First-principles data

Calculations on delafossite CuScO$_2$ (R$\bar{3}$m) with HSE06 yield a calculated smallest direct band-gap energy E$_g$,dir of 3.64 eV. As measured, it has an optical gap of 3.88 eV (3-layer polytype, powder, UV-vis absorption spectra). Calculations on cubic Ba₂OsMoO₆ (No. 225) with r2SCAN+U yield a ΔE$_f$ of -2.39 eV per atom. Calculations on Tl2HfO2F2 (I4/mmm) with r²SCAN yield a r2SCAN electronic dielectric constant of 3.88. Calculations on Ba$_2$InTaO$_6$ (Fm$\bar{3}$m) with r²SCAN yield a ΔE$_f$ of -2.99 eV per atom. Calculations on 6R-PbI$_2$ (R$\bar{3}$m) with HSE06 yield a calculated band gap E$_g$ of 2.93 eV. In experiments on PbI2 (phase not stated), the band gap is 2.5 eV (bulk). Calculations on CsPaS$_3$ (Pm$\bar{3}$m) with r2SCAN+rVV10 yield a crystallographic density D$_x$ of 5.23 g/cm3, a decomposition energy ΔE$_d$ (compound minus competing phases) of -66 meV/atom and an E$_{coh}$ of 5.22 eV per atom. Calculations on Hf3P2 (Pnma) with r²SCAN yield a net spin moment of 0.00 Bohr magnetons per atom. Calculations on Y$_3$CuAl$_3$Ge$_2$ (P$\bar{6}$2m) with r²SCAN yield an incompressibility of 88 GPa. Calculations on CaC$_2$O$_5$ (Fdd2) with PBE yield a cell volume per atom of 11.9 Å3/atom. With r²SCAN, we obtain for Ba$_2$CuReO$_6$ (Fm$\bar{3}$m) a ΔE$_f$ of -2.25 eV per atom. Calculations on HgOs$_2$O$_6$ (Fd$\bar{3}$m) with r²SCAN yield a crystallographic density D$_x$ of 8.81 g/cm3, a decomposition energy ΔE$_d$ (compound minus competing phases) of 93 meV/atom, an E$_{coh}$ of 4.63 eV per atom and a density of states at the Fermi energy of 0.49 per eV per atom. Calculations on Li$_8$Sb$_2$O$_8$(O$_2$) (P$\bar{1}$) with r²SCAN yield a ΔE$_f$ of -1.89 eV per atom. With r2SCAN+rVV10, we obtain for K2CrBr4 (C2/m) a ΔE$_f$ of -1.52 eV per atom. With r2SCAN+rVV10, we obtain for Cu$_2$(OH)Cl$_3$ (P$\bar{1}$) a cell volume per atom of 16.6 Å3/atom. Calculations on Li4In (R-3m) with the RPA on formation and cohesion (on PBEsol's orbitals) (remark: from fcc In) yield a random-phase-approximation (RPA) formation energy of -0.21 eV per atom. With r2SCAN+rVV10, we obtain for CsTlO2 (R-3m) a net spin moment of 0.00 Bohr magnetons per atom. With PBE, we obtain for ScSeBr (Pmmn) a ΔE$_f$ of -1.74 eV per atom. With PBE, we obtain for ErTa$_2$B$_6$ (P6/mmm) a modulus of rigidity (G) of 214.1 GPa and a Young's modulus of 501 GPa. Calculations on CoV$_2$Cl$_6$ (Pnn2) with r2SCAN+U+rVV10 yield a net spin moment of 0.00 Bohr magnetons per atom. With r²SCAN, we obtain for FeCoP (Pnma) a crystallographic density D$_x$ of 7.50 g/cm3, a decomposition energy ΔE$_d$ (compound minus competing phases) of -30 meV/atom, an E$_{coh}$ of 4.69 eV per atom and a density of states at the Fermi energy of 0.25 per eV per atom. Calculations on La$_3$Sn$_2$Si (Cmcm) with r²SCAN yield a cell volume per atom of 30.2 Å3/atom. With r²SCAN, we obtain for Rb$_2$CrH$_5$ (P4/mmm) a ΔE$_f$ of -0.24 eV per atom. With PBE, we obtain for YZrBO5 (C2/c) a crystallographic density D$_x$ of 4.83 g/cm3, a decomposition energy ΔE$_d$ (compound minus competing phases) of 171 meV/atom and an E$_{coh}$ of 7.09 eV per atom. With PBEsol, we obtain for CuHBr2F (Pnma) a net spin moment of 0.00 Bohr magnetons per atom. With r²SCAN, we obtain for CrPS$_3$ (P31m) a net spin moment of 0.00 Bohr magnetons per atom. Calculations on B$_2$CS (Pna2$_1$) with r²SCAN yield a net spin moment of 0.00 Bohr magnetons per atom. Calculations on CuVO$_3$ (C2/m) with r²SCAN yield a cell volume per atom of 11.1 Å3/atom. Calculations on PbB$_6$ (Pm$\bar{3}$m) with r²SCAN yield a net spin moment of 0.00 Bohr magnetons per atom. Calculations on AcRhTe (P2$_1$3) with r²SCAN yield a cell volume per atom of 27.5 Å3/atom. With HSE06, we obtain for NaInP$_2$ (P2$_1$) a calculated band gap E$_g$ of 1.19 eV. With PBE, we obtain for Pd$_3$Pb$_2$Te$_2$ (Pmmn) a cell volume per atom of 24.8 Å3/atom. Measurements on Pd3Pb2Te2 (Pmmn) find a volume of 23.04 Å³/atom (diffraction). With r²SCAN, we obtain for Zr$_2$RuCd (P4/mmm) a net spin moment of 0.00 Bohr magnetons per atom.